Within r²SCAN+rVV10, trigonal Al1 Cl6 Cs2 Li1 (space group No. 164) is found to have a volume per atom of 26 Å³ per atom.
Within r²SCAN, rhombohedral Ge1 O24 Sr8 Ti7 (space group No. 148) is found to have a volume per atom of 12 Å³ per atom.
monoclinic Ba1 N10 Si7 (space group No. 7) was studied in r²SCAN, where its volume per atom equals 12 Å³ per atom.
Within r²SCAN+rVV10, trigonal H2 O6 P2 Ti1 (space group No. 164) is found to have a volume per atom of 11 Å³ per atom.
Within r²SCAN, alpha-WP₂ is found to have a volume per atom of 15 Å³ per atom. When it is measured, the volume is 14.60 Å³/atom (diffraction).
NpSb2 (space group Cmce) was studied in r²SCAN, where its volume per atom equals 29 Å³ per atom.
Within r²SCAN, triclinic Na1 O5 P1 Te1 (space group No. 2) is found to have a volume per atom of 13 Å³ per atom.
rhombohedral Cl3 Ge1 Rb1 (space group No. 160) was studied in r²SCAN+rVV10, where its volume per atom equals 29 Å³ per atom. When Cl3 Ge1 Rb1 (P21/m) is measured, the volume is 30.86 Å³/atom (diffraction).
orthorhombic O1 Se1 Sn2 (space group No. 62) was studied in r²SCAN, where its volume per atom equals 23 Å³ per atom.
Within vdW-DF3-opt2, rhombohedral Cl2 P1 Sc2 (space group No. 166) is found to have a volume per atom of 21 Å³ per atom.
Zr2AlSi (space group Amm2) was studied in r²SCAN, where its volume per atom equals 19 Å³ per atom.
Within r²SCAN, NiAsP (space group P213) is found to have a volume per atom of 15 Å³ per atom.